Calculated properties

At the DFT (PBEsol) level, TaNbN (P4/nmm) shows a volume per atom of 13 Å³/atom.

According to DFT (PBE), InB$_{3}$N$_{4}$ (P-43m) (+1.5% equibiaxial strain in (001)) has a volume per atom of 8 Å³/atom.

According to GFN1-xTB (tight binding), Ga$_{2}$AlAs$_{3}$ (I-4m2) has a volume per atom of 23 Å³/atom.

According to AM05, fluorite-type PtAl$_{2}$ (Fm-3m) has a volume per atom of 17 Å³/atom. As measured, PtAl2 (Fm-3m) has a volume of 17.20 Å³/atom (diffraction).

According to DFT-LDA, ordered Ga$_{0.5}$In$_{0.5}$N (I-42d) has a volume per atom of 13 Å³/atom.

At the DFT (PBEsol) level, LuRu2Si2 (I4/mmm) shows a volume per atom of 16 Å³/atom. In the lab, LuRu2Si2 (I4/mmm) shows a volume of 16.11 Å³/atom (diffraction).

At the DFT (PBE) level, ordered In$_{0.5}$Al$_{0.5}$P (P-4m2) (+0.8% [110] uniaxial strain) shows a volume per atom of 23 Å³/atom.

At the DFT (PBE) level, ordered CuBr$_{0.75}$Cl$_{0.25}$ (P-43m) shows a volume per atom of 23 Å³/atom.

According to MACE-MPA-0 (machine-learned potential), VAlNAs (P3m1) (remark: doubtful: it relaxed to a cell whose proportions differ from the given one's by over 8%) has a volume per atom of 16 Å³/atom.

At the PET-OMAD-S (machine-learned potential) level, MgAl$_{2}$O$_{4}$ spinel (-2% [001] uniaxial strain) shows a volume per atom of 9 Å³/atom. Experimentally, unstrained MgAl2O4 (Fd-3m) has a volume of 9.42 Å³/atom (diffraction).

According to PBE+D3(BJ), rutile MgF2 (P42/mnm) (at 2 GPa) has a volume per atom of 11 Å³/atom. Measurements on MgF2 (P42/mnm) at ambient pressure find a volume of 10.87 Å³/atom (diffraction).

At the r²SCAN+D4 level, Ca$_{2}$PI (R-3m) (at p = 8 GPa) shows a volume per atom of 25 Å³/atom. Experiment gives Ca2PI (R-3m) at ambient pressure a volume of 29.75 Å³/atom (diffraction).

At the optB86b-vdW level, 3C-AlN shows a volume per atom of 11 Å³/atom. When AlN (P63mc) is measured, the volume is 10.43 Å³/atom (diffraction).

At the r2SCAN meta-GGA level, β-CsCl shows a volume per atom of 43 Å³/atom. As measured, CsCl (Fm-3m) has a volume of 43.24 Å³/atom (diffraction).

At the vdW-DF-cx level, antifluorite Li2Se (Fm-3m) shows a volume per atom of 18 Å³/atom. Experimentally, it has a volume of 18.05 Å³/atom (diffraction).

At the DFT (PBEsol) level, zinc blende ZnS (F-43m) (at p = 6 GPa) shows a volume per atom of 18 Å³/atom. Experimentally, ZnS (F-43m) at ambient pressure has a volume of 20.51 Å³/atom (diffraction).